- tetragonal ClLaO [P4/nmm]: WC calculated minimum vertical band gap 4.109 eV
- HfZrSe2Te2 [P2/m], sheet, 2 layers: PBE+D3(BJ) energy of cleavage 0.49 J m⁻²
- As4Ga7Sb3 [R3], selenium dopant on an arsenic site (site 2 of 2), 1 in 8: PBE unit-cell parameter a 11.19 Å, c lattice constant 10.34 Å, mean dopant–neighbour distance over the 4 closest atoms 2.625 Å, change in average atomic volume 1.286 %
- BInP2 [P3m1]: MACE-MPA-0 (machine-learned potential) lowest optical phonon frequency at Γ (imaginary shown as negative) 87.06 cm-1
- Au2MgPbSn2(11-20) surface [R3m], 4.6 Å film: PBEsol mean nearest-neighbour distance 2.734 Å, geometric slab thickness excluding atomic radii 3.248 Å, smallest interatomic separation 2.620 Å
- hexagonal close-packed Tc(10-10) surface, 7.1 Å film: PBEsol DOS near EF (about ±0.2 eV) 1.106 states/eV per atom
- ferroelectric LiO3Ta [R3c]: r2SCAN calculated largest spacing between adjacent energy levels near the Fermi level 4.252 eV, calculated occupied-unoccupied gap 4.252 eV [observed: band gap 4.8 eV (powder, UV-vis diffuse reflectance)]
- K3NbO8 [I-42m], neutral vacant oxygen site (5-fold site), 24-atom cell, from the pure elements: AM05 (remark: doubtful: it includes the strain energy of another functional's geometry) E_form -0.03 eV
- FeLaSi(100) surface [P4/nmm], 4.0 Å film: vdW-DF-C09 net spin moment 0.31 μ_B/atom
- half-Heusler GePtTi [F-43m]: PBEsol calculated largest spacing between adjacent energy levels near the Fermi level 0.858 eV, calculated occupied-unoccupied gap 0.858 eV
- ordered CuI0.75Cl0.25 [P-43m]: PBEsol formation energy from the elements -0.30 eV per atom
- CGeSi2 [Pm], neutral vacant germanium site (site 3 of 3), 24-atom cell: PBEsol DOS near EF (about ±0.4 eV) 0.171 states/eV per atom
- CaF4Zn(001) surface [I41/a], 8.4 Å film: LDA (remark: doubtful: it includes the strain energy of another functional's geometry) surface energy 0.70 J m⁻²
- NiW3 [Pm-3m]: optB88-vdW (remark: doubtful: it includes the strain energy of another functional's geometry) formation energy from the elements 0.18 eV per atom
- Cl3Fe [P312], 2D form, 1 layer: rev-vdW-DF2 maximum local spin moment 3.829 μB
- ordered Mg0.5Zn0.5O [P-4m2], neutral magnesium-on-zinc antisite, 64-atom cell, from the pure elements: PBE E_form -2.32 eV
- BN, sheet, under +1.6% of biaxial strain in its plane: PBE ionisation energy 5.87 eV
- CdGa2 [P-3m1], silicon dopant on a gallium site, 1 in 18: PBE (remark: doubtful) DOS near EF (about ±0.4 eV) 0.388 states/eV per atom
- ZrCuSiAs [P4/nmm], Ga substituting for Si, 12.5% Ga: PBEsol DOS near EF (about ±0.4 eV) 0.197 states/eV per atom
- PtSSe [P21/m], sheet, 3 layers: PBE+D3(BJ) energy of cleavage 0.63 J m⁻²
- AsGaInN(11-20) surface [R3m], 7.4 Å film: PBE (remark: doubtful: it includes the strain energy of another functional's geometry) surface energy 0.50 J m⁻²
- ordered GaAs0.5Sb0.5 [P3m1]: r2SCAN unit-cell parameter a 4.162 Å, c lattice constant 6.875 Å, ρ_calc 5.412 g/cm3, mean nearest-neighbour distance 2.512 Å, average distance between As and its 4 nearest neighbours 2.510 Å
- PbSeSn4Te4(100) surface [I4mm], 9.0 Å film: PBE calculated minimum vertical band gap 0.608 eV
- Ga3Ta2 [P4/m]: WC DOS near EF (about ±0.4 eV) 0.470 states/eV per atom
- N3Nb2Ta(10-10) surface [R32], 5.9 Å film: rev-vdW-DF2 electron work function 4.32 eV
- InO4ScZn(11-20) surface [R3m], 5.1 Å film: PBEsol mean nearest-neighbour distance 1.959 Å, geometric slab thickness excluding atomic radii 3.514 Å, smallest interatomic separation 1.880 Å
- CdCl2 [P-4m2]: PET-MAD-S 1.6 (machine-learned potential) (remark: doubtful: it includes the strain energy of another functional's geometry) formation energy from the elements -1.28 eV per atom [observed: CdCl2 (R-3m): formation enthalpy -391.5 kJ/mol, or -1.353 eV/atom (298 K)]
- HfO8Ti2V [P2/m]: r2SCAN (remark: doubtful: it includes the strain energy of another functional's geometry) formation energy from the elements -3.28 eV per atom
- rock-salt CaTe [Fm-3m], (110) surface, 6.7 Å film: PBEsol electron affinity (EA) 3.02 eV [observed: CaTe (Fm-3m): electron affinity 3.53 eV (temperature dependence of conductivity and thermionic emission)]
- S2Zr(001) surface [P21/c], 9.3 Å film: PET-MAD-S 1.6+D3(BJ) (machine-learned potential) surface energy 1.09 J m⁻²
- ordered Sn0.75Ge0.25SSe [P-3m1], neutral germanium self-interstitial, 36-atom cell: r²SCAN+D3(BJ) largest host-atom relaxation distance 0.206 Å
- Ga4As3P [P-43m]: PBE ρ_calc 4.830 g/cm3, mean nearest-neighbour distance 2.438 Å, unit-cell parameter a 5.686 Å, average distance between As and its 4 nearest neighbours 2.478 Å, average distance between P and its 4 nearest neighbours 2.415 Å